First-principles data

Calculations on a neutral Ti antisite on the Al site in AlPtTcTi [F-43m] (32-atom simulation cell, with respect to the elemental phases) with WC (remark: doubtful: it includes the strain energy of another functional's geometry) yield a defect formation energy of 0.24 eV. With DFT-HSE06, we obtain for Mo substituting for Ge (site 2 of 3) in CaGe2O5 [P-1] (1 in 12) a computed widest gap near the Fermi level of 2.380 eV, a computed gap between filled and empty levels of 2.380 eV, a net spin moment of the cell of 2 μB and a largest spin moment on one atom of 1.204 μB. Calculations on the Cu<sub>2</sub>SiS<sub>3</sub>(100) surface [Cmc2<sub>1</sub>] (film 16.2 angstroms in thickness) with DFT-r2SCAN yield a computed band gap of 1.75 eV. Experiment gives bulk Cu2SiS3 (phase not stated) a band gap of 2.56 eV. Calculations on a neutral vacant In site in In<sub>2</sub>Zr<sub>9</sub>Mg [P4/mmm] (cell size N<sub>atoms</sub> = 24) with DFT-r2SCAN yield a density of states within about 0.4 eV of the Fermi level of 1.053 states/eV per atom. Calculations on Mg3Ni2In2 [R-3m] with DFT-r2SCAN yield an energy of formation of -0.18 eV/atom. Calculations on In<sub>2</sub>Sc<sub>3</sub>Mg [P4/mmm] with SCAN+rVV10 yield a density of states within about 0.2 eV of the Fermi level of 0.682 states/eV per atom. With MACE-MPA-0 (machine-learned potential), we obtain for Al<sub>2</sub>In<sub>3</sub>PSb<sub>4</sub> [Cm] (remark: without LO-TO splitting) a top optical phonon of 376 cm-1. Calculations on the (010) surface of CoNi2 [C2/c] (11.0 Å film) with DFT-r2SCAN yield a net moment of 1.13 μB/atom. Calculations on a neutral vacant N site (site 4 of 4) in Sc<sub>5</sub>Y<sub>3</sub>N<sub>8</sub> [P2/m] (cell size N<sub>atoms</sub> = 32) with DFT-r2SCAN yield a mean outward shift of the defect site's first shell of neighbours of 0.071 Å and a largest shift of a host atom of 0.119 Å. Calculations on GaAl<sub>2</sub>Zr<sub>6</sub>N<sub>3</sub> [C2/m] with DFT-r2SCAN yield a density of states within about 0.4 eV of the Fermi level of 0.359 states/eV per atom, a shear modulus (Hill average) of 84.76 GPa, a Young's modulus (Hill average) of 213.3 GPa, an energy of mixing from Zr2GaN and Zr2AlN in the R-3m structure of 4.771 meV/atom, a Poisson's ratio (Hill average) of 0.258 and a longitudinal speed of sound in a polycrystal of 6.553 km/s. Calculations on a Ge-on-Si substitution in Al<sub>2</sub>SiSe [I-42d] (1 out of 8) with DFT-r2SCAN yield a substitution energy of -0.27 eV. Calculations on ScFe4Ga4Al4 [I4/mmm] with PET-OMat-S (machine-learned potential) yield a shear modulus (Hill average) of 72.22 GPa, a Young's modulus (Hill average) of 180.5 GPa, an elastic constant C11 of 227.7 GPa, an elastic constant C12 of 72.66 GPa, an elastic constant C13 of 57.91 GPa and an elastic constant C33 of 251.1 GPa. With rVV10, we obtain for a neutral vacant Nb site in WNbS<sub>4</sub> [P1] (36-atom simulation cell, with respect to the elemental phases) a defect formation energy of 6.23 eV. Calculations on a Zn-on-Pd substitution in GaInPd<sub>4</sub>Nb<sub>2</sub> [Pmmm] (1 out of 16) with MACE-MPA-0 (machine-learned potential) yield a substitution energy of 0.78 eV. Calculations on the (001) surface of YAl [Cmcm] (8.8 Å film) with DFT-HSE06 yield a work function of 3.52 eV. With TM, we obtain for a two-dimensional (2D) nanosheet of SnTiSe<sub>4</sub> [C2/m] (2-layer-thick film) a work function of 5.84 eV. Calculations on the AlCu<sub>2</sub>Co<sub>2</sub>(001) surface [I4/mmm] (film 21.3 angstroms in thickness) with PBEsol+DMFT yield a largest lasting moment of a d shell in the paramagnet of 0.578 μB, a largest instantaneous moment of a d shell of 1.445 μB and a mass enhancement of the quasiparticles of 1.891. Calculations on a two-dimensional (2D) nanosheet of 14H-PbI<sub>2</sub> (4-layer-thick film) with HISS yield a computed band gap of 3.22 eV. As measured, PbI2 (R-3m) has a band gap of 2.98 eV (film, 1 layer, scanning tunnelling spectroscopy). With DFT-PBEsol, we obtain for In<sub>3</sub>Au<sub>4</sub>Ba<sub>2</sub>Sb [C222] a density of states within about 0.4 eV of the Fermi level of 0.529 states/eV per atom. With DFT-r2SCAN, we obtain for an As-on-O substitution in double perovskite TaAlSr<sub>2</sub>O<sub>6</sub> [Fm-3m] (1 out of 24) a net spin moment of the cell of 1.001 μB and a largest spin moment on one atom of 0.338 μB. Calculations on a neutral Sn antisite on the Ta site in Sn<sub>2</sub>Ta [I4/mcm] (24-atom simulation cell, Sn-rich chemical potentials) with DFT-PBEsol yield a defect formation energy of 0.38 eV. Calculations on a neutral vacant Ag site (next to 10 Ag and 2 Ga) in GaAg<sub>8</sub> [I4/mmm] (27-atom simulation cell, Ga-rich chemical potentials) with DFT-PBEsol yield a defect formation energy of 0.78 eV. With MACE-MPA-0 (machine-learned potential), we obtain for TiLi<sub>2</sub>KCsSe<sub>4</sub> [P2] a shear modulus (Hill average) of 7.85 GPa, a Young's modulus (Hill average) of 20.18 GPa, a highest zone-centre vibration of the computed cell of 364.7 cm⁻¹, an energy of mixing from K2Li2TiSe4 and Cs2Li2TiSe4 in the C222 structure of 4.119 meV/atom, a Poisson's ratio (Hill average) of 0.285 and a longitudinal speed of sound in a polycrystal of 2.820 km/s. Calculations on Sr2Pd3Au3Ga2 [C2/m] with DFT-r2SCAN yield a reflectance at 589 nm of 63.44 % and an extinction coefficient at 193 nm of 1.237. Calculations on HgZn<sub>4</sub>SeTe<sub>4</sub> [P1] with DFT-r2SCAN yield a density of 6.115 g/cm³, a mean distance to the nearest neighbour of 2.580 Å, a lattice constant a of 6.121 Å, a lattice constant b of 7.469 Å, a lattice constant c of 7.489 Å and a mean distance from Zn to its 4 nearest neighbours of 2.615 Å. With r²SCAN+SOC, we obtain for the CsPSSe<sub>2</sub>(110) surface [Immm] (film 5.7 angstroms in thickness) (remark: doubtful: it includes the strain energy of another functional's geometry) a surface energy of 0.08 J/m2. With HSE06+D3(BJ), we obtain for montroydite (HgO) [Pnma] a computed widest gap near the Fermi level of 2.449 eV and a computed gap between filled and empty levels of 2.449 eV. When it is measured, the band gap is 1.9 eV (powder). With DFT-r2SCAN, we obtain for Ni substituting for Ti in Ruddlesden–Popper Sr3Ti2O7 [I4/mmm] (1 in 4) a lattice constant a of 3.866 Å, a lattice constant c of 20.30 Å, a mean distance from the doped site to its 6 nearest neighbours of 1.902 Å and a change in volume per atom of -2.553 %. Calculations on Ti<sub>2</sub>V<sub>2</sub>O<sub>7</sub> [P-1] with SCAN+rVV10 yield a hole mass (harmonic mean over directions) of 2.165 m_e and a largest spin moment on one atom of 1.894 μB. With DFT-HSE06, we obtain for an Ir-on-Nb substitution in monoclinic NbAlO<sub>4</sub> [C2/m] (doped with 25% iridium) (remark: doubtful: differences from other cells or methods may come from unequal k-meshes, smearings or other settings) a largest spin moment on one atom of 0.840 μB. Calculations on a Ti-on-Sn substitution (6-fold site) in Sn<sub>3</sub>O<sub>4</sub> [P2<sub>1</sub>/c] (1 out of 12) with r²SCAN+rVV10 yield a lattice constant a of 8.113 Å, a lattice constant b of 4.828 Å, a lattice constant c of 5.708 Å, a mean distance from the doped site to its 6 nearest neighbours of 1.977 Å and a change in volume per atom of -1.419 %. With DFT-HSE06, we obtain for the Hg<sub>2</sub>Cd<sub>3</sub>S<sub>3</sub>Se<sub>2</sub>(100) surface [C2] (film 4.7 angstroms in thickness) an ionization energy of 6.39 eV.